Within rSCAN, LaYO3 in P21/m (remark: doubtful: it includes the strain energy of another functional's geometry) is found to have a ΔE_f of -3.8 eV per atom.
Within DFT (LDA), ZnSiSe3 in R3c, No. 161 (remark: doubtful: it includes the strain energy of another functional's geometry) is found to have a ΔE_f of -0.3 eV per atom.
Sc2InGaAl4O12 in P1, No. 1 was studied in DFT-PBE (remark: doubtful: it includes the strain energy of another functional's geometry), where its ΔE_f equals -2.8 eV per atom.
PbSnSTe in R3m, No. 160 was studied in DFT-r2SCAN (remark: doubtful: it includes the strain energy of another functional's geometry), where its ΔE_f equals -0.4 eV per atom.
Within SevenNet-0 (machine-learned potential), LaIn2ScO6 in R3, No. 146 is found to have a ΔE_f of -2.5 eV per atom.
Within DFT-r2SCAN, zinc blende Si0.5Ge0.5 in F-43m, No. 216 is found to have a ΔE_f of 0.0 eV per atom.
AuAsO3 in C2/c, No. 15 was studied in PBE+D3 (remark: doubtful: it includes the strain energy of another functional's geometry), where its ΔE_f equals -0.6 eV per atom.
Li3AgBe4P4 in I4mm was studied in optB88-vdW (remark: doubtful: it includes the strain energy of another functional's geometry), where its ΔE_f equals -0.5 eV per atom.
Within DFT-PBEsol, CdHg2Te3 in Imm2, No. 44 is found to have a ΔE_f of -0.2 eV per atom.
Within PET-OMAD-S (machine-learned potential), Cd3ZnTeSe3 in R3m, No. 160 is found to have a ΔE_f of -0.5 eV per atom.
TiSnAs2Te2 in Imm2, No. 44 was studied in DFT-PBE, where its ΔE_f equals -0.3 eV per atom.
Within DFT-PBEsol, ordered Ge2.5Si1.5C in R3m, No. 160 is found to have a ΔE_f of 0.5 eV per atom.
Within RPBE, PdNi in P-6m2, No. 187 (remark: doubtful: it includes the strain energy of another functional's geometry) is found to have a ΔE_f of 0.1 eV per atom.
Cs8BaPbBr12 in R-3, No. 148 was studied in revPBE (remark: doubtful: it includes the strain energy of another functional's geometry), where its ΔE_f equals -1.8 eV per atom.
SnGe4SeTe4 in R3m, No. 160 was studied in DFT (LDA) (remark: doubtful: it includes the strain energy of another functional's geometry), where its ΔE_f equals -0.2 eV per atom.
zinc blende boron monophosphide in F-43m, No. 216 was studied in AM05 (remark: doubtful: it includes the strain energy of another functional's geometry), where its ΔE_f equals -0.4 eV per atom. In the lab, BP (F-43m) shows a formation enthalpy of -115 kJ/mol (give or take 0.024, from β-rhombohedral boron and white phosphorus, at 298 K, by fluorine combustion calorimetry).